DFT results

We ran GW (G0W0@PBE) on trigonal NaSbTe₂ in P3m1 and found that its theoretical band gap is 0.62 eV. Measurements on NaSbTe2 (alloy, Fm-3m) find a band gap of 0.47 eV.
We ran PBE0+D3(BJ) on tetragonal ordered Mg₀.₂₅Zn₀.₇₅O in P-4m2 (+3% uniaxial strain along [110]) and found that its theoretical band gap is 3.60 eV. Measurements on Mg0.25Zn0.75O (alloy, P63mc) find a band gap of 3.83 eV (film, optical absorption).
We ran HSE06@PBE on Ta2O5 in Pbam and found that its theoretical band gap is 4.80 eV. Experiment gives Ta2O5 (phase not stated) a band gap of 4.0 eV (approximate).
When Li2TaNbO6 in R-3 (+1.5% uniaxial strain along [0001]) is calculated with HSE06@PBE, the theoretical band gap is 4.68 eV.
We ran PBEsol on monoclinic ordered Hg₀.₅Zn₀.₅S in P2 (+2.4% uniaxial strain along [001], other dimensions held) and found that its theoretical band gap is 0.27 eV.
We ran PBEsol on InGa4AlN6 in Cm and found that its theoretical band gap is 1.54 eV.
We ran LDA on tetragonal TiTaRuAl in P4mm (on the lattice of TiTaRuCo) and found that its theoretical band gap is 0.00 eV.
We ran rSCAN on Ru (ruthenium metal) (at 12 GPa) and found that its theoretical band gap is 0.00 eV. Experiment gives Ru (hexagonal, P63/mmc) at ambient pressure a band gap of 0 eV (a metal, no gap).
We ran GW (G0W0@PBE) on HAlO2 in Pmn21 (at 2.5 GPa) and found that its theoretical band gap is 8.56 eV.
When hexagonal AlB₂N₃ in P6₃mc (+0.5% biaxial strain in the (0001) plane) is calculated with HSE06@PBE, the theoretical band gap is 5.23 eV.
When rhombohedral Bi₂FeAlO₆ in R3 (+2.25% uniaxial strain along [0001], other dimensions held) is calculated with PBEsol (remark: not the ground state), the theoretical band gap is 0.84 eV.
We ran PBE on orthorhombic ZrSbS₂ in Pmm2 and found that its theoretical band gap is 0.00 eV.
When monoclinic Ru₂Ni₂Cu in C2/m (-1.6% biaxial strain in the (100) plane) is calculated with PBEsol, the theoretical band gap is 0.00 eV.
When orthorhombic Ga₃AlP₂Sb₂ in Amm2 is calculated with WC (remark: doubtful: the gap is so narrow that the bands may be crossed or inverted), the theoretical band gap is 0.06 eV.
We ran PBE+D3 on tetragonal SiO₂ (silicon dioxide) in P4₁2₁2 (at 6 GPa) and found that its theoretical band gap is 5.84 eV. In experiments on SiO2 (phase not stated) at ambient pressure, the band gap is 9.0 eV (indirect).
We ran r2SCAN+rVV10 on hexagonal ordered In₀.₅Ga₀.₅S in P6₃mc (on the lattice of InGaSe2) and found that its theoretical band gap is 0.97 eV.
When orthorhombic ordered Sn₀.₅Ge₀.₅O₂ in Cmmm is calculated with HSE06@PBE, the theoretical band gap is 2.76 eV.
When tetragonal CuMnP in P4/nmm (-2.4% uniaxial strain along [100]) is calculated with WC, the theoretical band gap is 0.00 eV.
We ran PBE on tetragonal MgSO₄ (magnesium sulphate) in I-4 and found that its theoretical band gap is 5.61 eV.
We ran HSE06@PBE on tetragonal ordered Ge₀.₁₂₅Si₀.₈₇₅ in I-42m and found that its theoretical band gap is 1.04 eV.
We ran r²SCAN on orthorhombic AgPd₂Au in Cmmm and found that its theoretical band gap is 0.00 eV.
When rhombohedral Ge₂BiSb₃Te₈ in R3m (-0.5% biaxial strain in the (0001) plane) is calculated with LDA, the theoretical band gap is 0.00 eV.
We ran r²SCAN on cubic RbAu (rubidium auride) in Pm-3m (on the lattice of CsAu) and found that its theoretical band gap is 0.84 eV.
When tetragonal MgSnGe₂O₄ in I4mm is calculated with rev-vdW-DF2, the theoretical band gap is 0.91 eV.